| Compound | Space group | Case | Theory | Remark | Calculated VBM–CBM gap [eV] | expt. |
|---|---|---|---|---|---|---|
| 3R-silver gallium oxide | - | at p = 2.5 GPa | DFT-HSE06 | - | 2.09 | AgGaO2 (α, delafossite, R-3m) at ambient pressure: band gap 2.38 eV |
| RaMg2TeS2 | Immm, no. 71 | - | TASK | - | 2.97 | - |
| Hf4CN2 | I-4m2, no. 119 | - | r²SCAN+D3(BJ)-ATM+SOC | - | 0.00 | - |
| Cd2SnO4 | Pbam | - | evGW@r²SCAN | - | 1.96 | - |
| Ti2CrN | R-3m, no. 166 | - | DFT-HSE06 | - | 0.00 | - |
| h-BN | P63/mmc | +0.75% uniaxial strain along [1-100] | QSGW | - | 6.88 | unstrained BN (hexagonal, P63/mmc): band gap 5.9 eV |
| MgCd2Zn5S8 | P3m1 | - | SCAN0 | - | 3.77 | - |
| Ti2TaWC4 | P2/m, no. 10 | - | N12-SX | - | 0.00 | - |
| Fr4ZnP2 | R-3m, no. 166 | - | optB86b-vdW | - | 0.32 | - |
| Li2RaGeSe4 | I-42m | +1.6% biaxial strain in the (001) plane, other dimensions held | B3PW91 | - | 2.86 | - |
| TiAgSn | F-43m, no. 216 | keeping the ScAgSn lattice | DFT-HSE06 | - | 0.00 | - |
| Cs2SiH6 | Fm-3m, no. 225 | - | DFT-PBEsol | - | 2.29 | - |
| chalcopyrite silver gallium sulfide | I-42d, no. 122 | (001) biaxial strain, ε = -1.5% | DFT-HSE06 | - | 2.25 | unstrained AgGaS2 (I-42d): band gap 2.56 eV |
| GaAl2PAs2 | I-4m2, no. 119 | uniaxial [001] strain of +2%, laterally clamped | DFT-HSE06 | - | 2.05 | - |
| Cu3AsS4 | P-43m | -1% uniaxial strain along [110] | DFT-HSE06 | doubtful | 0.37 | unstrained Cu3AsS4 (Pmn21): band gap 1.36 eV |
| zinc orthotitanate | Imma, no. 74 | keeping the Zn2HfO4 lattice | HSE12s+SOC | - | 3.75 | unstrained Zn2TiO4 (cubic inverse spinel, Fd-3m): optical gap 3.56 eV (direct Tauc plot, phase assigned within multiphase powder, diffuse reflectance Tauc plot) |
| ScCu4ZnAl2 | P4/mmm, no. 123 | - | DFT-r2SCAN | - | 0.00 | - |
| Ca2Au2SeTeF2 | P4mm, no. 99 | - | DFT-HSE06 | - | 1.02 | - |
| cubic perovskite potassium tantalate | - | +1.2% uniaxial strain parallel to [001] | LAK | - | 2.75 | unstrained KTaO3 (Pm-3m): band gap 3.6 eV (powder, diffuse reflectance absorption spectroscopy) |
| CsK2BiF6 | R3, no. 146 | - | HISS+SOC | - | 6.32 | - |
| Pt2Cu2AsPS4 | Cm, no. 8 | at p = 8 GPa | r²SCAN+SOC | doubtful: the gap is so narrow that the bands may be crossed or inverted | 0.05 | - |
| Ba3CaSe4 | P4/mmm, no. 123 | - | DFT-r2SCAN | - | 2.30 | - |
| Ag4Zn2Si2Se3S5 | P1 | - | DFT-PBEsol | - | 0.97 | - |
| tungsten carbide | Fm-3m, no. 225 | keeping the TiC lattice | DFT-HSE06 | - | 0.00 | unstrained WC (cubic, Fm-3m): band gap 0 eV (a metal, no gap) |